Computed values

V2CSe2 (R-3m) was studied in HSE06+D3(BJ), where its density of states within about 0.2 eV of the Fermi energy equals 0.216 states/eV per atom.
VSb2 (vanadium diantimonide) (#140) was studied in r²SCAN+D3(BJ), where its density of states within about 0.2 eV of the Fermi energy equals 0.695 states/eV per atom.
Within HSE06 hybrid DFT, CSi3 (#187) (+0.75% biaxial strain in the (0001) plane) is found to have a density of states within about 0.2 eV of the Fermi energy of 0.089 states/eV per atom, an elastic strain energy of 1.454 meV atom⁻¹ and a mean in-plane stress (negative in compression) of 1.974 GPa.
Within HSE06 hybrid DFT, Sc2TaNbGe2 (#115) is found to have a density of states within about 0.2 eV of the Fermi energy of 0.776 states/eV per atom.
MgIr3 (Imm2) was studied in DFT-LDA, where its density of states within about 0.2 eV of the Fermi energy equals 0.456 states/eV per atom and its average Fermi velocity equals 5.704 10⁵ m/s.
Within r²SCAN+SOC, TaWRu4Ir2 (#12) is found to have a density of states within about 0.2 eV of the Fermi energy of 0.776 states/eV per atom.
PdPtIn2 (Fm-3m) was studied in HSE12s, where its density of states within about 0.2 eV of the Fermi energy equals 0.263 states/eV per atom and its average Fermi velocity equals 13.30 10⁵ m/s.
Within rSCAN, γ′-tetracobalt nitride (-2% uniaxial strain along [111]) is found to have a density of states within about 0.2 eV of the Fermi energy of 0.918 states/eV per atom, an electron spin polarization in an energy window around E_F of -77.99 % and a largest atomic spin magnetic moment of 2.074 Bohr magnetons. In the lab, Co4N (Pm-3m) shows an ordered moment of 1.48 μB (film, for Co, 300 K, XMCD).
Within BEEF-vdW, Nb4SiC2P (P-6m2) is found to have a density of states within about 0.2 eV of the Fermi energy of 0.364 states/eV per atom.
BaMgAu2Sn (#119) was studied in OFR2, where its density of states within about 0.2 eV of the Fermi energy equals 0.527 states/eV per atom.
TiCo2Ga (#225) (+4.5% biaxial strain in the (001) plane) was studied in r2SCAN meta-GGA, where its density of states within about 0.2 eV of the Fermi energy equals 0.379 states/eV per atom, its average Fermi velocity equals 3.257 10⁵ m/s, its electron spin polarization in an energy window around E_F equals 77.01 %, its largest atomic spin magnetic moment equals 0.820 Bohr magnetons, its elastic strain energy equals 41.33 meV atom⁻¹ and its mean in-plane stress (negative in compression) equals 11.42 GPa.
A15 V3Ge (Pm-3n) (-1.5% uniaxial strain along [001]) was studied in rVV10, where its density of states within about 0.2 eV of the Fermi energy equals 1.525 states/eV per atom, its elastic strain energy equals 1.480 meV atom⁻¹ and its stress along the uniaxial loading direction (positive for tension) equals -2.644 GPa.